1. Ta3AlC2 MAX phase, -1% strain applied along the [0001] axis: DFT-PBEsol atomic volume 13.0 Å^3/atom [observed: unstrained Ta3AlC2 (P63/mmc): volume = 13.32 Å³/atom (293 K, diffraction)]
2. CuInSn2O6 (Pmm2), -2.4% uniaxial strain along [001]: DFT-PBEsol total magnetic moment per atom 0.02 μB/atom
3. Mg2PCl (R3m), +1.2% biaxial strain in the (0001) plane: DFT-PBE E_strained − E_unstrained 2.127 meV atom⁻¹, mean biaxial stress (tension positive) 1.083 GPa
4. CdZnSSe (P3m1), -1.5% biaxial strain in the (11-20) plane: GLLB-SC electron effective mass 0.14 m₀
5. ZnSn3O4 (P4mm, no. 99): HSE06@PBE computed band-gap energy 1.81 eV
6. Ge2Si (I-4m2): rVV10 atomic volume 23.3 Å^3/atom
7. NiCu2Zn (P4/mmm, no. 123), -1.5% strain applied along the [001] axis: DFT-r2SCAN near-Fermi-level density of states (DOS, window half-width ≈ 0.2 eV) 0.267 states/eV per atom, mean carrier speed at the Fermi energy 6.749 10⁵ m/s, E_strained − E_unstrained 1.007 meV atom⁻¹, axial stress under uniaxial loading (tensile positive) -1.785 GPa
8. CaY2CrO6 (R-3, no. 148), biaxially strained by -3% in the (0001) plane: BLYP total magnetic moment per atom 0.20 μB/atom
9. ZrAlCSi (R3m, no. 160): MS2 (remark: doubtful: it includes the strain energy of another functional's geometry) formation energy from the elements -0.24 eV/atom
10. Li3As (P63/mmc), on the lattice of Li3Sb: DFT-PBE mean nearest-neighbour distance 2.729 Å, average of the 11 shortest interatomic distances from the As site 2.895 Å
11. Dy2Mn6P5 (I4/mmm, no. 139): DFT-PBE atomic volume 14.1 Å^3/atom
12. Cd2ZnS2Se (Imm2, no. 44): DFT-PBEsol (remark: doubtful) average electronic part of the relative permittivity 6.794, static refractive index n(0) averaged over directions 2.607